Simulation summary

Ga7NP6 in I-4m2
functional: r2SCAN+rVV10
volume: 18.6 A^3/atom

SrPtGe3 in No. 107, +2.4% [001] uniaxial strain
functional: HSE06 hybrid DFT
volume: 20.7 A^3/atom

HgSnZn2Te4 in C2/m
functional: GGA-PBEsol
volume: 25.6 A^3/atom

InAlAsSb in No. 25, pressurized to 2 GPa
functional: r2SCAN-L
volume: 27.8 A^3/atom

InBiO4 in Cmmm, +0.75% biaxial strain in the (001) plane
functional: r2SCAN meta-GGA
volume: 13.5 A^3/atom

In in Cmcm
functional: GGA-PBEsol
volume: 25.8 A^3/atom
experimental value: In (I4/mmm): volume 26.02 Å³/atom (diffraction)

B2NP in No. 115, +2.4% equibiaxial strain in (001)
functional: GFN1-xTB (tight binding)
volume: 9.2 A^3/atom

SrPd2Si2 in No. 139
functional: HSE03
volume: 18.5 A^3/atom

Sn5GeSi3C in No. 8, pressurized to 1.5 GPa
functional: optB88-vdW
volume: 25.4 A^3/atom

Hf2SiGe in No. 31
functional: r2SCAN meta-GGA
volume: 17.5 A^3/atom

Ge3N2 in R-3m
functional: PET-OMat-S (machine-learned potential)
volume: 13.2 A^3/atom

Ti3SO5 in No. 157
functional: LDA+U
volume: 13.8 A^3/atom

cubic perovskite strontium metasilicate
functional: PET-MAD-S 1.6 (machine-learned potential)
volume: 9.8 A^3/atom
experimental value: SrSiO3 (C2/c): volume 14.87 Å³/atom (293 K, diffraction)

Co5Al4Pb in No. 123
functional: r2SCAN meta-GGA
volume: 12.4 A^3/atom

TaWSi2C4 in P3m1
functional: r2SCAN meta-GGA
volume: 11.8 A^3/atom

Au5Ge in No. 2
functional: PET-OMAD-S (machine-learned potential)
volume: 17.1 A^3/atom

Cd2SeTe in No. 156
functional: PET-MAD-S 1.6 (machine-learned potential)
volume: 32.0 A^3/atom

Rh (rhodium) in No. 194, -2% equibiaxial strain in (0001)
functional: GFN1-xTB (tight binding)
volume: 14.0 A^3/atom
experimental value: unstrained Rh (Fm-3m): volume 13.75 Å³/atom (diffraction)

Bi3Sb2Te in No. 164
functional: HSE06 hybrid DFT
volume: 32.0 A^3/atom

Ca4Cl3FAt4 in No. 121
functional: rev-vdW-DF2
volume: 30.2 A^3/atom

Ti3Zn2Ga in No. 65
functional: r2SCAN+D3(BJ)
volume: 14.9 A^3/atom

SiO2 (silica) in No. 14, +0.75% equibiaxial strain in (100)
functional: GGA-PBEsol
volume: 15.2 A^3/atom
experimental value: unstrained SiO2 (P3121): volume 12.56 Å³/atom (diffraction)

BiNbO4 (bismuth niobate) in No. 88
functional: MACE-MPA-0 (machine-learned potential)
volume: 13.8 A^3/atom
experimental value: BiNbO4 (P-1): volume 13.55 Å³/atom (diffraction)

Cu2GeS3 (copper germanium sulfide) in No. 44
functional: r2SCAN meta-GGA
volume: 18.3 A^3/atom